First-principles data

formula	symmetry	system	expt.	method	remark	result
Cd2 Mg1 O6 Zn3	#8	-	-	r2SCAN	-	volume 13.2 A^3/atom
TiCr2NbO8	Cmmm	at 4 GPa	-	r2SCAN	-	mean density of states in a window of roughly ±0.4 eV centred on EF 0.203 states/eV per atom; spin polarization P close to the Fermi level 100 %; largest single-site spin moment (m_max) 2.525 Bohr magnetons
ZrS2 (zirconium disulphide)	-	2D slab	-	WC	-	calculated direct band gap 1.070 eV
bcc molybdenum	-	-	-	PBE	-	mean density of states in a window of roughly ±0.2 eV centred on EF 0.620 states/eV per atom; mean magnitude of the group velocity on the Fermi surface 7.938 10⁵ m/s
ordered Ge0.5Si2.5N4	#6	biaxially strained by +1.5% in the (001) plane	-	HSE06@PBE	-	calculated direct band gap 5.601 eV
alpha-tin(II) oxide	#129	biaxially strained by +1.5% in the (001) plane	-	optB88-vdW	-	lowest Γ-point phonon frequency excluding acoustic modes (imaginary reported as negative) 92.45 cm-1
Sn3GeSe4	Cm	-	-	rev-vdW-DF2	doubtful: the gap is so narrow that the bands may be crossed or inverted	calculated band gap 0.07 eV
FeAl (iron monoaluminide)	#221	-	ordered moment = 0 μB (for Fe)	vdW-DF-cx	-	mean density of states in a window of roughly ±0.2 eV centred on EF 1.087 states/eV per atom; spin polarization P close to the Fermi level -71.71 %; largest single-site spin moment (m_max) 0.723 Bohr magnetons
Cs1 F8 K1 V2	#129	-	-	PBE+U	-	magnetic moment 0.00 μ_B/atom
FeB-type hafnium monosilicide	-	[010]–[100] shear strain: +1.5%	-	PET-OMAD-S (machine-learned potential)	-	strain energy per atom 1.565 meV per atom; shearing stress 2.019 GPa
ZnO (zinc monoxide)	#123	biaxially strained by -3% in the (001) plane	-	rev-vdW-DF2	-	strain energy per atom 45.56 meV per atom; average in-plane stress (tensile positive) -18.18 GPa
Mg2Pb2TeSe3	R3m	-	-	PBEsol	-	electron effective mass 0.47 mₑ
Cl2 Mo1 P2 Zr1	-	2D slab	-	HSE06	-	calculated band gap 0.00 eV
c-sodium tetrathioantimonate	-	[001]–[110] shear strain: +2.25%	-	SCAN	-	calculated direct band gap 2.168 eV
Mo1 Re1 S2 Se2	#156	-	-	LDA	-	calculated band gap 0.00 eV
Ni (nickel)	#229	-	-	MACE-MPA-0 (machine-learned potential)	doubtful: the cell is unstable against strain in DFT	second-order elastic constant C11 181.4 GPa; second-order elastic constant C12 219.6 GPa; second-order elastic constant C44 159.0 GPa
HfTi2V2N5	R-3m	-	-	PET-OMat-S (machine-learned potential)	-	volume 9.8 A^3/atom
Al3PAsSb	P3m1	-	-	PBEsol	-	volume 24.1 A^3/atom
Li2ZrF6 (dilithium hexafluorozirconate)	#162	biaxially strained by -0.5% in the (0001) plane	unstrained Li2ZrF6 (P-31m): volume = 11.09 Å³/atom (diffraction)	PBEsol	-	volume 11.0 A^3/atom
KAsO3 (potassium metaarsenate)	#227	at 8 GPa	KAsO3 (P21/c) at ambient pressure: volume = 17.39 Å³/atom (300 K, diffraction)	PET-OMat-S (machine-learned potential)	-	volume 12.0 A^3/atom
Ti2HfCN2	P3m1	-1.5% biaxial strain in the (11-20) plane	-	PBEsol	-	mean density of states in a window of roughly ±0.2 eV centred on EF 0.341 states/eV per atom; strain energy per atom 9.096 meV per atom; average in-plane stress (tensile positive) -9.434 GPa
Pt3PdGeSi3	Pm	+0.5% biaxial strain in the (010) plane	-	PET-MAD-S 1.6 (machine-learned potential)	-	strain energy per atom 0.372 meV per atom; average in-plane stress (tensile positive) 0.813 GPa
ordered MoS1.25Se0.75	#6	35% unlike-species pairs, Pm ordering	-	LDA	-	volume 17.9 A^3/atom
Mg3 Sc1	#221	-	-	PET-OMat-S (machine-learned potential)	-	incompressibility 41 GPa
Al3 O6 Sc1	#164	at 12 GPa	-	PBE	-	static dielectric constant ε0 13.2
As2 Co1 Mn1 Na2	#115	-	-	PET-OMat-S (machine-learned potential)	-	second-order elastic constant C44 24.55 GPa
Ba1 Fe2 O6 Ti1	#123	-	-	PW91	-	calculated band gap 0.00 eV
NaFeMo2O8	C2/c	-	-	r2SCAN	-	largest single-site spin moment (m_max) 4.170 Bohr magnetons
monoclinic HfO2	P21/c	-	-	PBE	-	electron effective mass 1.48 mₑ
O6 Pb2 Sc1 Ta1	#25	-	-	r2SCAN	-	density ρ 8.850 g/cc; mean nearest-neighbour (NN) spacing 2.050 Å; cell parameter a 4.024 Å; b lattice parameter 8.140 Å; c lattice constant 4.218 Å; ⟨d⟩ from the Ta site to its 5 NNs 1.968 Å
rock salt chromium(III) nitride	#225	-	-	LDA	not the ground state	magnetic moment 0.91 μ_B/atom
ordered Cd0.5Zn0.5Te	#160	-	-	PET-MAD-S 1.6 (machine-learned potential)	without LO-TO splitting	highest phonon wavenumber at q = 0 (without LO–TO splitting) 175 cm-1